Calculated properties

crystal	theory	volume [Å³ per atom]	experiment
α-lithium oxide	PET-OMat-S (machine-learned potential)	8.3	volume 8.19 Å³/atom (diffraction)